Within SevenNet-0 (machine-learned potential), RuNiCuAl (P4mm) (+2% uniaxial strain along [001]) (remark: doubtful: it relaxed to a cell whose proportions differ from the given one's by over 8%) is found to have a V/N of 12.6 Å³ per atom. SrAg4AsSb (R3m) (uniaxial strain ε = -1.6% along [0001]) was studied in PBEsol, where its V/N equals 21.1 Å³ per atom. Within SevenNet-0 (machine-learned potential), GdS (Fm-3m) (biaxially strained by +3% in the (11-20) plane) is found to have a V/N of 22.7 Å³ per atom. Within LDA, CoCdB2 (Amm2) (at 5 GPa) is found to have a V/N of 10.2 Å³ per atom. Within SevenNet-0 (machine-learned potential), Hf3Al3C5 (P63/mmc) (at 2 GPa) is found to have a V/N of 11.9 Å³ per atom. rhombohedral BaTiO3 was studied in PBE, where its V/N equals 13.5 Å³ per atom. In the lab, it shows a volume of 12.84 Å³/atom (diffraction). Within PBE, ordered Sc0.5In0.5N (P-3m1) (uniaxial strain ε = -1.2% along [0001]) is found to have a V/N of 12.2 Å³ per atom. CuInAsCl (I2_12_12_1) (biaxially strained by +1.2% in the (001) plane) was studied in PBEsol, where its V/N equals 24.2 Å³ per atom. PdNi3Sn4 (Pm) was studied in LDA, where its V/N equals 16.6 Å³ per atom. Within PET-OMAD-S+D3(BJ) (machine-learned potential), Janus SnSSe (at 0.5 GPa) is found to have a V/N of 22.0 Å³ per atom. ZnSO4 (I-4) was studied in TPSS, where its V/N equals 16.1 Å³ per atom. Experimentally, ZnSO4 (Pnma) has a volume of 11.48 Å³/atom (diffraction). CoNi (R-3m) was studied in MACE-MPA-0 (machine-learned potential), where its V/N equals 11.0 Å³ per atom. Within PBE, ordered GaSb0.5As0.5 (Pmm2) is found to have a V/N of 26.8 Å³ per atom. Within r2SCAN, double perovskite Cs2NaBiI6 (biaxially strained by -0.75% in the (111) plane) is found to have a V/N of 46.8 Å³ per atom. spinel MgTi2O4 was studied in MACE-MPA-0 (machine-learned potential), where its V/N equals 11.1 Å³ per atom. Within PBEsol, body-centered cubic Nb is found to have a V/N of 17.4 Å³ per atom. In the lab, it shows a volume of 18.07 Å³/atom (diffraction).